Calculated properties

Crystal & Space group & System & expt. & Functional & IP [eV] \\
\hline
Ga4AlAs5 & Cm & (010) surface, 8.0 Å film & - & DFT (PBEsol) & 5.0 \\
α-GeS & - & 2D slab, 2 monolayers & GeS (orthorhombic (GeS-type, Pnma)): ionisation energy = 5.7 eV (photoemission) & rSCAN & 5.2 \\
MgPbCSe(11$\bar{2}$0) & R3m & thickness t = 3.9 Å & - & vdW-DF-C09 & 5.0 \\
Li$_3$Zn$_2$SbO$_6$(010) & C2/m & thickness t = 9.2 Å & - & DFT (PBE) & 5.7 \\
ZnO & P42/mnm & (110) surface, 9.8 Å film & ZnO (P63mc): ionisation energy = 7.82 eV (photothreshold) & DFT (PBEsol) & 5.9 \\
GeCrTe3 & - & Fe substituting for Cr in a sheet, 1 in 6 & - & DFT (PBE) & 4.9 \\
Mg3Zn2O5 & C2/m & (100) surface, 17.3 Å film & - & DFT (PBEsol) & 4.2 \\
CaH$_2$ (calcium hydride) & Fm$\bar{3}$m & (110) face, thickness t = 11.4 Å & - & DFT (LDA) & 3.0 \\